Calculated properties

## PdTl2F6 in Fm-3m, no. 225, uniaxial strain ε = -2.25% along [110]
HLE17 results
calculated E_g^dir: 1.397 eV

## Sc4YAlN6 in Amm2, no. 38
DSH results
calculated E_g^dir: 1.569 eV

## Li4CuNBrCl in Imm2, no. 44, -0.5% equibiaxial strain in (010)
WC results
calculated E_g^dir: 1.232 eV

## tetradymite (Bi2Te2S) in R-3m, +3.6% shear strain between [11-20] and [0001]
B3LYP results
calculated E_g^dir: 1.137 eV
experiment: unstrained Bi2Te2S (R-3m): band gap 0.22 eV (polycrystal, from the Seebeck coefficient against temperature)